Experiment gives TiSi2 (Fddd) a volume of 14.14 Å³/atom (diffraction). r²SCAN predicts that C54 TiSi2 (Fddd, No. 70) has a volume of 14 Å³/atom. r²SCAN+rVV10 gives the (10-14) surface of CsTaB6O12 (R-3) an ionization energy of 7.1 eV. r²SCAN predicts that the (001) face of tetragonal Mg3Pd2Au2 (I4/mmm, No. 139) has a surface energy of 1.1 J/m2. r²SCAN gives AcRuSn2 (Cmcm) an energy of formation of -0.5 eV/atom. HSE gives ThZnPN (P4/nmm) a calculated least direct gap of 1.03 eV. RPBE predicts that the (0001) face of hexagonal ScW3N6 (P63/mcm, No. 193) has an adsorption energy of O by RPBE of 1.43 eV. r²SCAN gives hexagonal LiPt (P-6m2, No. 187) a density of 12.33 g/cm³, an energy above competing phases of -74 meV/atom, a cohesive energy of 4.26 eV/atom and a states at Fermi level of 0.28 per eV per atom. r²SCAN gives Si in −1.5% strained Ge(001) in the presence of As (Δμ = −0.25 eV) a surface energy of 0.599 J/m², a distance to a phase boundary of 0.45 eV and a segregation energy of 0.0093 eV. Our DFT code (PBE) predicts that the Σ = 5 (210) boundary in tungsten with two Be segregants has a boundary energy of -0.603 J/m², an embrittling potency of -0.529 eV per solute and a boundary expansion of 0.924 Å. r²SCAN gives rosiaite-type CaSb2O6 a density of 5.24 g/cm³, an energy above competing phases of -78 meV/atom and a cohesive energy of 4.76 eV/atom. optB86b-vdW predicts that rhombohedral Te2SeI2 (R-3m, No. 166) has a net moment of 0.0 μB/atom. GGA-PBE gives tetragonal NbRh (P4/mmm, No. 123) a net moment of 0.0 μB/atom. effective-mass theory with HSE06 parameters and dopant level, in ionisation statistics predicts that strained Si (ε = +0.33%) with Al concentration 1×10¹⁵ cm⁻³ has a freeze-out temperature of 80.5 K. VASP (PBEsol, Makov-Payne) gives fourfold N beside Sn and Nb in HfO2 at Δμ(O) = −3 eV (remark: Fermi level 2 eV below the conduction edge) a formation energy of -0.234 eV. VASP (PBE) gives a dilute solid solution of indium in silver held at 340 °C and −0.5 GPa (remark: positive pressure is hydrostatic tension) an exchange barrier of 0.392 eV and a log10 of the solute's D in cm²/s of -13.58. optB86b-vdW gives trigonal LiTlP2S6 (P312, No. 149) a volume of 21 Å³/atom.